Formula	Space group	Theory	Volume [Å³/atom]	measured
NiCu3As2	P4mm, no. 99	DFT-r2SCAN	13.4	-
GaAlO3	Pna21, no. 33	DFT-r2SCAN	9.5	-
Mg3Ga8TeO18	P3, no. 143	DFT-r2SCAN	9.9	-
spinel ZnGa2O4	Fd-3m	DFT-r2SCAN	10.3	-
LiAlAs2O7	C2	DFT-r2SCAN	10.8	-
KSnCl3	P212121, no. 19	r2SCAN+rVV10	28.4	-
CsTlSnCl6	F-43m	r2SCAN+rVV10	28.4	-
AlO(OH)	Pmn21	DFT-r2SCAN	7.0	volume = 7.05 Å³/atom (diffraction)